Calculations on spinel FeCr2O4 with AM05 yield a spin moment of iron of 3.03 Bohr magnetons and a spin moment of chromium of 2.29 Bohr magnetons.

Calculations on La4FeSb2Se10 (#57) with r2SCAN+rVV10 yield a spin moment of iron of 3.24 Bohr magnetons.

With HSE06+D3, we obtain for orthoferrite SmFeO3 (#62) (remark: 4f moments left out) a spin moment of iron of 3.96 Bohr magnetons. In the lab, it shows an ordered moment of 3.692 μB (single crystal, for Fe, single-crystal neutron diffraction at 300 K).

Calculations on FePS3 (C2/m) with r2SCANh yield a spin moment of iron of 3.54 Bohr magnetons. As measured, FePS3 (C2/m) has an ordered moment of 4.52 μB (monoclinic layered, single crystal, for Fe, 2 K, single-crystal neutron diffraction).

Calculations on HoFeO3 (#62) with revPBE+D3 (remark: 4f moments left out) yield a spin moment of iron of 3.54 Bohr magnetons. In the lab, HoFeO3 (Pnma) shows an ordered moment of 4.6 μB (for Fe, neutron diffraction).

With r2SCANh, we obtain for mullite-type Bi2Fe4O9 a spin moment of iron of 3.94 Bohr magnetons and a spin moment of oxygen of 0.19 Bohr magnetons. Experimentally, Bi2Fe4O9 (Pbam) has an ordered moment of 3.73 μB (single crystal, for Fe, 15 K, single-crystal neutron diffraction).

With B3LYP, we obtain for gamma′-Fe4N a spin moment of iron of 3.15 Bohr magnetons. As measured, it has an ordered moment of 3 μB (for Fe, corner site, approximate).

Calculations on L21 Fe2VSn with r2SCAN+D4 yield a spin moment of iron of 2.17 Bohr magnetons and a spin moment of vanadium of 0.00 Bohr magnetons.

Calculations on FeGe2 (I4/mcm) with r2SCANh yield a spin moment of iron of 2.50 Bohr magnetons. Experiment gives FeGe2 (I4/mcm) an ordered moment of 1 μB (for Fe, 4.2 K, approximate).

With r2SCAN+D3, we obtain for 3R-CuFeO2 a spin moment of iron of 3.85 Bohr magnetons. As measured, CuFeO2 (R-3m) has an ordered moment of 4.4 μB (delafosite, for Fe).

Calculations on Fe4O5 (#63) with r2SCANh yield a spin moment of iron of 3.78 Bohr magnetons and a spin moment of oxygen of 0.20 Bohr magnetons.

Calculations on Fe2As (#129) with vdW-DF3-opt2 yield a spin moment of iron of 2.11 Bohr magnetons. Experimentally, it has an ordered moment of 2.05 μB (Cu2Sb type, for Fe, site M(II)).